wurtzite CdS in P63mc, (10-10) surface, 14.5 Å film by PBE → electron affinity 4.60 eV; vs lab value: CdS (P63mc): electron affinity 4.8 eV (single crystal, photoemission)
ordered In$_{0.25}$Al$_{0.75}$P in P3m1, neutral $\mathrm{P_{i}}$, 32-atom simulation cell, with respect to the elemental phases by PET-OMat-S+D3(BJ) (machine-learned potential) → defect formation enthalpy ΔH$_{f}$ 2.83 eV
NbSiC$_{2}$ in R3m, (11$\bar{2}$0) slab, 6.4 Å thin film by PBE → electron affinity 4.04 eV
AgCuAl$_{2}$ in Cm, (010) slab, 7.4 Å thin film by PBE → work function Φ 4.15 eV
rock-salt NbC in Fm-3m, Sn substituting for Nb, 25% Sn by PBE → DOS within ~0.4 eV of E$_{F}$ 0.440 states/eV per atom
In$_{2}$GaP$_{2}$As in Imm2, (010) slab, 12.2 Å thin film by PET-OMat-S (machine-learned potential) → surface energy γ 0.60 J/m2
Mn$_{3}$S$_{2}$Se in Immm, (010) slab, 4.9 Å thin film by LDA → total magnetic moment per atom 1.91 μ_B/atom
chalcopyrite zinc tin diphosphide, (110) slab, 6.0 Å thin film by HSE06@PBE → IP 5.61 eV; vs lab value: ZnSnP2 (I-42d): ionisation energy 5.2 eV
Ga2AlAs2Sb in I-4m2, (100) surface, 6.3 Å film by PET-OMat-S+D3(BJ) (machine-learned potential) → surface energy γ 0.81 J/m2
ordered Sr$_{3}$Al$_{0.5}$In$_{0.5}$N$_{3}$ in P$\bar{6}$ by PBEsol → theoretical band gap E$_{g}$ 0.43 eV
Zn$_{2}$CdSb$_{2}$P$_{4}$ in P$\bar{4}$2m by PBE → theoretical band gap E$_{g}$ 0.00 eV
Ga$_{3}$YN$_{4}$ in P$\bar{4}$3m, $\mathrm{Cd_{Y}}$, 1-in-4 replacement by PBE → total spin magnetic moment of the cell 1 Bohr magnetons, maximum site-projected spin moment 0.188 Bohr magnetons
ordered TaAs$_{0.5}$P$_{0.5}$ in Imm2, neutral $\mathrm{V_{Ta}}$ (next to 4 As and 2 P), 36-atom simulation cell, with respect to the elemental phases by SCAN (remark: doubtful: it includes the strain energy of another functional's geometry) → defect formation enthalpy ΔH$_{f}$ 3.60 eV
ordered Si$_{0.5}$Sn$_{0.5}$ in P$\bar{6}$m2 by PBEsol (remark: doubtful: it includes the strain energy of another functional's geometry) → formation energy 0.13 eV per atom
ordered Hf$_{0.5}$Zr$_{0.5}$SnS$_{4}$ in Pm by SevenNet-0+D3(BJ) (machine-learned potential) → formation energy -1.10 eV per atom
HfZrTiSiO$_{8}$ in Imm2 by PBE (remark: doubtful: it includes the strain energy of another functional's geometry) → formation energy -3.00 eV per atom
carborundum in P6$_{3}$/mmc, (10$\bar{1}$0) slab, 12.4 Å thin film by r2SCAN → work function Φ 6.11 eV; vs lab value: SiC (hexagonal (listed as wurtzite), P63mc): work function 4.4 eV
stannous telluride in R$\bar{3}$m, 2D sheet, 3-layer-thick film by rev-vdW-DF2 → electron affinity 4.35 eV; vs lab value: SnTe (Fm-3m): electron affinity 4.2 eV (8e+20 carriers per cm³, from Al-Al2O3-SnTe junction, tunnelling)
Be$_{3}$Ti in R$\bar{3}$m, vanadium atom occupying a Ti lattice site (20-fold site), V doping level: 11.1% by PBEsol → DOS within ~0.4 eV of E$_{F}$ 0.530 states/eV per atom, spin polarization P close to the Fermi level -5.99 %, total spin magnetic moment of the cell 5.17 Bohr magnetons, maximum site-projected spin moment 0.603 Bohr magnetons
ordered Sn$_{0.25}$Ge$_{0.75}$Se in P2$_{1}$/m, 2D sheet, 2-layer-thick film by LDA → theoretical band gap E$_{g}$ 0.85 eV
Sr2HfTiO6 in I4/m, (100) surface, 8.5 Å film by PBE → surface energy γ 1.04 J/m2
alpha-mercury(I) molybdate, 2D sheet, 2-layer-thick film by HSE06@PBE → electron affinity 4.28 eV
AgCuAl$_{3}$ in P3m1, (11$\bar{2}$0) slab, 6.3 Å thin film by LDA → DOS within ~0.2 eV of E$_{F}$ 0.277 states/eV per atom
ScGa3C3 in P63/mmc, neutral Ga-on-Sc antisite, 56-atom cell by PBE → average outward displacement of the defect's nearest neighbors -0.012 Å, largest atomic shift in the host crystal 0.030 Å